How well do first-principles methods describe rock-salt EuS (Fm-3m)?

### Volume
| source | value | notes |
|---|---|---|
| lab | 26.58 Å³/atom | diffraction |
| DFT-PBEsol | 23.36 Å³/atom | calculated |
| DFT-HSE06 | 26.65 Å³/atom | calculated |
| DFT (LDA) | 22.59 Å³/atom | calculated |
| HSE06+D3 | 25.14 Å³/atom | calculated |
| DFT-PBE | 24.9 Å³/atom | calculated |
| DFT-r2SCAN | 25.33 Å³/atom | calculated |
| B3LYP | 27.69 Å³/atom | calculated |
| r2SCANh | 26.11 Å³/atom | calculated |
| vdW-DF3-opt2 | 24.14 Å³/atom | calculated |
| RPBE | 26.31 Å³/atom | calculated |
| r2SCAN+D3 | 24.83 Å³/atom | calculated |
| BLYP | 26.85 Å³/atom | calculated |
| BEEF-vdW | 26.3 Å³/atom | calculated |
| PBE0 | 26.65 Å³/atom | calculated |

### Cohesive energy
| source | value | notes |
|---|---|---|
| lab | 204.8 kcal/mol, or 4.44 eV per atom | 298 K |
| RPA, on the r2SCAN+rVV10 structure | 4.77 eV/atom | calculated |
| DFT-r2SCAN | 5.02 eV/atom | calculated |
| DFT-PBE | 4.68 eV/atom | calculated |
| r2SCAN+rVV10 | 5.23 eV/atom | calculated |

### Bulk modulus
| source | value | notes |
|---|---|---|
| lab | 61.5 GPa | NaCl-type (B1), X-ray diffraction under pressure |
| DFT-PBEsol | 60.5 GPa | calculated |
| optB86b-vdW | 58.5 GPa | calculated |
| r2SCAN0 | 53.9 GPa | calculated |
| DFT (LDA) | 68 GPa | calculated |
| B3LYP | 48.1 GPa | calculated |
| PBE0 | 50.9 GPa | calculated |
| vdW-DF3-opt2 | 59.1 GPa | calculated |
| DFT-HSE06 | 50.4 GPa | calculated |
| AM05 | 58.2 GPa | calculated |
| DFT-PBE | 51.8 GPa | calculated |
| revPBE | 46.6 GPa | calculated |
| optB88-vdW | 56.8 GPa | calculated |
| DFT-r2SCAN | 55 GPa | calculated |
| PET-OMat, Reuss's bound at 300 K, on a structure that the potential relaxed and DFT didn't | 48.3 GPa | calculated |

### Band gap
| source | value | notes |
|---|---|---|
| lab | 1.72 eV | NaCl-type (B1), powder, 300 K, optical absorption |
| PBEsol-1/2, on the r2SCAN+rVV10 structure | 0.00 eV | calculated |
| TPSS | 0.00 eV | calculated |
| DFT-PBEsol | 0.00 eV | calculated |
| DFT-HSE06 | 0.75 eV | calculated |
| DFT-PBE | 0.00 eV | calculated |
| HSEsol | 0.40 eV | calculated |
| DFT (LDA) | 0.00 eV | calculated |
| DFT-r2SCAN | 0.00 eV | calculated |
| TASK, on the r2SCAN+rVV10 structure | 0.00 eV | calculated |
| r2SCAN+D3 | 0.00 eV | calculated |
| RPBE | 0.00 eV | calculated |
| rev-vdW-DF2 | 0.00 eV | calculated |
| LAK, on the r2SCAN+rVV10 structure | 0.00 eV | calculated |
| PBE0 | 1.42 eV | calculated |

### Density
| source | value | notes |
|---|---|---|
| lab | 5.75 g/cm³ | cubic |
| r2SCAN+D3 | 6.15 g/cm³ | calculated |
| DFT-HSE06 | 5.73 g/cm³ | calculated |
| DFT-PBE | 6.1 g/cm³ | calculated |
| HSE06+D3 | 6.08 g/cm³ | calculated |
| r2SCAN+rVV10 | 6.15 g/cm³ | calculated |
| DFT-r2SCAN | 6.03 g/cm³ | calculated |

### Debye temperature
| source | value | notes |
|---|---|---|
| lab | 276 K | NaCl type, from elastic constants |
| lab | 205 K | NaCl type, 298 K, diffraction, X-ray Debye-Waller factors |
| PBE0 | 278 K | calculated |
| r2SCAN0 | 284 K | calculated |
| DFT-PBEsol | 293 K | calculated |
| DFT-HSE06 | 277 K | calculated |
| rVV10 | 285 K | calculated |
| r2SCAN+D3 | 291 K | calculated |
| revPBE | 272 K | calculated |
| optB86b-vdW | 287 K | calculated |
| revPBE+D3 | 285 K | calculated |
| vdW-DF3-opt2 | 289 K | calculated |
| DFT-r2SCAN | 287 K | calculated |
| DFT (LDA) | 303 K | calculated |
| r2SCAN+rVV10 | 291 K | calculated |
| DFT-PBE | 280 K | calculated |

### C44
| source | value | notes |
|---|---|---|
| lab | 27.3 GPa | NaCl type, single crystal |
| optB88-vdW | 28.4 GPa | calculated |
| PBE0 | 28.3 GPa | calculated |
| r2SCAN+D4 | 30.1 GPa | calculated |
| vdW-DF2 | 27 GPa | calculated |
| DFT-HSE06 | 28.2 GPa | calculated |
| r2SCAN+D3 | 30 GPa | calculated |
| r2SCAN0 | 28.8 GPa | calculated |
| DFT (LDA) | 31.8 GPa | calculated |
| DFT-r2SCAN | 29.9 GPa | calculated |
| DFT-PBE | 28.7 GPa | calculated |
| DFT-PBEsol | 30.1 GPa | calculated |
| AM05 | 30.1 GPa | calculated |
| HSEsol | 28.9 GPa | calculated |
| BLYP | 28.3 GPa | calculated |